Simulation summary

Al₃Ga₂InAs₄Sb₂ [Cm], [100] axis strained uniaxially by -1.5% by PBEsol+D3(BJ) (remark: doubtful: the gap is so narrow that the bands may be crossed or inverted) → calculated VBM–CBM gap 0.12 eV
Ga₄Te₃Se [P3m1], shear strain of +2.25% between the [0001] and [112̄0] directions by HSE06+D3 → calculated VBM–CBM gap 1.10 eV
InGeS₃ [C2/m], under biaxial strain of -3% in the (001) plane by LDA → calculated VBM–CBM gap 1.06 eV
HgZn4Te4S [I-4] by WC → calculated VBM–CBM gap 0.68 eV
AlGaIn₃As₂Sb₃ [Cm] by HSE06 → calculated VBM–CBM gap 0.57 eV
CrVB [Ima2] by LDA → calculated VBM–CBM gap 0.00 eV
Al₂GaN₃ [Immm], [010] axis strained uniaxially by -2.4% by MN12-SX → calculated VBM–CBM gap 4.55 eV; vs measured: Al2GaN3 (alloy, P63mc): band gap = 4.87 eV (film, optical transmittance and reflectance)
AuCuBa₂ [R3m] by LDA → calculated VBM–CBM gap 0.00 eV
InAl₂Ag₃Zr₆ [Cmmm] by r2SCAN+rVV10 → calculated VBM–CBM gap 0.00 eV
SeIBr [P1] by HSE06+D3(BJ) → calculated VBM–CBM gap 1.62 eV
SnGe₃C₆ [I4̄m2] by HSE06 (remark: doubtful) → calculated VBM–CBM gap 0.40 eV
ZnCu₂SiSe₂Te₂ [Fmm2], [001] axis strained uniaxially by -2% by mTASK → calculated VBM–CBM gap 0.89 eV
ZnHgCd₂Te₄ [Pm] by r2SCAN → calculated VBM–CBM gap 0.76 eV
AuO2F6 [P-1] by rev-vdW-DF2 → calculated VBM–CBM gap 0.41 eV
InHf₂C MAX phase by MS0 → calculated VBM–CBM gap 0.00 eV; vs measured: band gap = 0 eV (211 MAX phase, a metal, no gap)
Zn2HgSe2Te [Cm] by HSE06 → calculated VBM–CBM gap 0.27 eV